Ga5AlP4As2(010) (Cm) (17.5 Å film) was studied in r2SCAN+D3(BJ)-ATM, where its calculated smallest direct gap equals 1.668 eV.
Within r2SCAN+D3(BJ)-ATM, KZrF5 (Immm) is found to have a calculated smallest direct gap of 6.798 eV.
Within HISS+SOC, the (100) surface of Cs2AgCuBr6 (I4/mmm) (11.1 Å film) is found to have a calculated smallest direct gap of 1.258 eV.
Within HSE, the (100) surface of Li2BaAs2 (I4/mmm) (6.7 Å film) is found to have a calculated smallest direct gap of 0.754 eV.
Within HSE12, MgZnO2(100) (Pmma) (19.1 Å film) is found to have a calculated smallest direct gap of 4.627 eV. Measurements on MgZnO2 (alloy, P63mc) find a band gap of 4.5 eV (film).
KBiSTe(11-20) (R3m) (4.3 Å film) was studied in HSE12, where its calculated smallest direct gap equals 2.989 eV.
Within HSE, AgZnGaSe3 (Cm) is found to have a calculated smallest direct gap of 1.096 eV.
Within GAM, the (110) surface of HfTiSe4 (Imma) (7.7 Å film) (remark: doubtful: the gap is so narrow that the bands may be crossed or inverted) is found to have a calculated smallest direct gap of 0.121 eV.
Within HSE12s, CdHgS2 (P3m1) is found to have a calculated smallest direct gap of 1.241 eV.
LaCoN3(100) (P-1) (12.1 Å film) was studied in HSE, where its calculated smallest direct gap equals 1.670 eV.
Within HSE, Cd2Hg2ZnTe5(100) (I-4m2) (4.5 Å film) is found to have a calculated smallest direct gap of 2.200 eV.
An atomically thin sheet of In2TeS (R3m) (2 layers) was studied in HSE06+D3, where its calculated smallest direct gap equals 1.258 eV.